DFT results

GGA-PBEsol run on FeN2 [Pnnm] finished: atomic volume = 7.4 Å^3/atom
GGA-PBEsol run on HoRu₂Si₂ [I4/mmm] finished: atomic volume = 16.3 Å^3/atom [measured: volume 16.37 Å³/atom (diffraction)]
GFN1-xTB (tight binding) run on AgCu2I2Br2 [Cmm2] finished: atomic volume = 31.4 Å^3/atom
r²SCAN run on Rb2NaLiTe2 [P-4m2] finished: atomic volume = 35.3 Å^3/atom
PET-OMat-S (machine-learned potential) run on Ag5CuAu [P2/m] finished: atomic volume = 17.0 Å^3/atom
GGA-PBEsol run on CdSn3Te4 [Pm-3m] finished: atomic volume = 29.9 Å^3/atom
SevenNet-0 (machine-learned potential) run on Cd₂Ta₂O₇ [C2/m] finished: atomic volume = 16.2 Å^3/atom [measured: Cd2Ta2O7 (Fd-3m): volume 12.71 Å³/atom (diffraction)]
MACE-MPA-0 (machine-learned potential) run on Pd₃PtSi₈ [C2/m] finished: atomic volume = 16.2 Å^3/atom
GGA-PBEsol run on YNiSn [P-62m] finished: atomic volume = 19.3 Å^3/atom [measured: YNiSn (Pnma): volume 20.30 Å³/atom (diffraction)]
GGA-PBEsol run on VO₂ [Cmcm] finished: atomic volume = 11.5 Å^3/atom [measured: VO2 (P21/c): volume 9.79 Å³/atom (diffraction)]
r2SCAN+SOC run on NbAsSe [Immm] finished: atomic volume = 19.0 Å^3/atom
MACE-MPA-0 (machine-learned potential) run on TiCu4 [I4/m] finished: atomic volume = 12.8 Å^3/atom
r²SCAN run on BaAg₄Sb₂ [P4₂/mnm] finished: atomic volume = 24.3 Å^3/atom
r2SCAN+D3(BJ) run on Ca₆SO₂Cl₆ [P-31m] finished: atomic volume = 22.4 Å^3/atom
GGA-PBEsol run on LaSb₂O₄Br [P4/mmm] finished: atomic volume = 16.8 Å^3/atom
SCAN+rVV10 run on AsO [P-1] finished: atomic volume = 15.5 Å^3/atom
PET-OMAD-S (machine-learned potential) run on Cd4HgS2Se3 [Cm] finished: atomic volume = 26.8 Å^3/atom
HSE06+D3(BJ) run on WS₂ [Pmn2₁] finished: atomic volume = 17.2 Å^3/atom [measured: WS2 (R3m): volume 17.74 Å³/atom (diffraction)]
HSE run on BaAlAs₂O₈ [P-3m1] finished: atomic volume = 14.9 Å^3/atom
rigid-ion Morse (force field) run on TiSnO₄ [I4₁md] finished: atomic volume = 11.2 Å^3/atom
GGA-PBEsol run on RbCO [Fmmm] finished: atomic volume = 18.0 Å^3/atom
PET-OMat-S (machine-learned potential) run on MgNbRuNi [F-43m] finished: atomic volume = 14.9 Å^3/atom
HSE run on Li₄Si₂TeSe₄S [Cm] finished: atomic volume = 23.4 Å^3/atom
r²SCAN run on Co2AuCu3Sn6 [P312] finished: atomic volume = 18.6 Å^3/atom